According to GGA-PBE, InGa5PAs5 (Cm) (+3% biaxial strain in the (010) plane) has a lattice constant a of 15.63 Å, a lattice constant b of 4.017 Å, a lattice constant c of 10.04 Å, a density of 4.760 g/cm³, a mean distance to the nearest neighbour of 2.508 Å and a shortest distance from P to its first shell of neighbours of 2.446 Å.
At the PET-OMat-S+D3(BJ) (machine-learned potential) level, monoclinic NbKO₃ (C2/m) (remark: without LO-TO splitting) shows a highest zone-center phonon frequency of 717 cm⁻¹. In the lab, NbKO3 (orthorhombic perovskite, Amm2) shows a highest zone-centre phonon of 600 cm⁻¹ (ceramic, 300 K, Raman).
According to LDA, rhombohedral Bi₂O₂Te (R3m) (at p = 6 GPa) has a computed smallest direct gap of 0.468 eV.
According to PET-OMat-S (machine-learned potential), cubic Mo (Im-3m) (at p = 6 GPa) has a volume of 15.4 Å³ per atom. In experiments on Mo (Im-3m) at ambient pressure, the volume is 15.59 Å³/atom (diffraction).
According to r²SCAN, monoclinic Hf₂GeSi₃ (C2) has a volume of 16.4 Å³ per atom.
According to PET-OMAD-S (machine-learned potential), GaAlP2 (P-4m2) has an elastic constant C44 of 56.55 GPa, a Poisson's ratio (Hill average) of 0.271, a Vickers hardness (empirical estimate) of 6.574 GPa, a longitudinal speed of sound in a polycrystal of 6.533 km/s, a transverse speed of sound in a polycrystal of 3.662 km/s and an elastic Debye temperature of 444.9 K.
At the GGA-PBEsol level, spinel In₂FeS₄ (magnetic ordering: ferromagnetic) shows a computed band gap of 0.00 eV. Measurements on In2FeS4 (alloy, Fd-3m) find a band gap of 1.38 eV (300 K, optical transmission).
At the GGA-PBEsol level, tetragonal TaWO₄ (I-4m2) (pressure: 12 GPa, input structure: I-4m2) shows a computed band gap of 0.00 eV.
According to PET-MAD-S 1.6+D3(BJ) (machine-learned potential), monoclinic GaSc₅N₆ (C2/m) has a bulk modulus of 209 GPa.
According to GW (G0W0 from PBE), tetragonal HfGeO₄ (P-4m2) (at p = 20 GPa) has a computed band gap of 2.53 eV.
At the GGA-PBE level, rhombohedral Ge₃Si₃N₈ (R3) (using the Hf₃Si₃N₈ cell parameters) (remark: doubtful) shows a mean electronic relative permittivity of 7.633 and a long-wavelength refractive index (mean over directions) of 2.763.
According to GGA-PBEsol, rhombohedral AlInMgO₄ (R3m) (at p = 4 GPa) has a volume of 10.9 Å³ per atom.
At the PW91 level, rock-salt TiN (Fm-3m) (+2% uniaxial strain along [001], other dimensions held) shows a density of states within about 0.2 eV of the Fermi level of 0.442 states/eV per atom, a mean Fermi velocity of 6.761 10⁵ m/s, an energy relative to the unstrained cell of 6.202 meV/atom and a uniaxial stress, positive in tension of 10.21 GPa.
According to PET-OMat-S+D3(BJ) (machine-learned potential), rhombohedral Al₂YSc₄N₇ (R3m) has a bulk modulus of 205 GPa.
At the PBE0@PBE level, SnZn3S4 (Pm) shows a computed band gap of 3.01 eV.
According to GGA-PBEsol, MnAgAl2 (P4/mmm) (on the lattice of MnNiAl2) has a net magnetic moment of 0.30 μB per atom.
According to r²SCAN, monoclinic Nb₂TaSrC₆ (Cm) ((010) biaxial strain, ε = -2.4%) has a density of states within about 0.2 eV of the Fermi level of 0.377 states/eV per atom.
According to r²SCAN, monoclinic Pb₅Ge₃O₈ (Cm) ((010) biaxial strain, ε = -3%) has a computed band gap of 0.75 eV.
At the GGA-PBEsol level, tetragonal Cs₃BrI₂ (I4/mmm) ((001) biaxial strain, ε = -2.25%) shows a lattice constant a of 5.199 Å, a lattice constant c of 22.57 Å, a density of 3.987 g/cm³, a mean distance to the nearest neighbour of 3.658 Å, a shortest distance from Br to its first shell of neighbours of 3.636 Å and a longest distance from Br to its first shell of neighbours of 3.676 Å.
According to GGA-PBEsol, orthorhombic ZrPbO₃ (Amm2) ((001) biaxial strain, ε = +1.6%) has a hole mass (harmonic mean over directions) of 0.599 m_e, an energy relative to the unstrained cell of 5.611 meV/atom and a mean in-plane stress, positive in tension of 4.048 GPa.
At the HSE06@PBE level, hexagonal MoWTe₄ (P-6m2) (at p = 3 GPa) shows a computed smallest direct gap of 1.521 eV.
According to r²SCAN, orthorhombic VCs₂F₆ (Cmcm) has a net magnetic moment of 0.11 μB per atom.
According to PW91, a sheet of Sn3GeS8 (+3% uniaxial strain along a shortest lattice vector) has a mean electron effective mass of 0.42 electron masses.
According to HSE06, alpha-Ga₂O₃ has a computed smallest direct gap of 4.344 eV. Measurements on it find a smallest direct gap of 5.32 eV (corundum).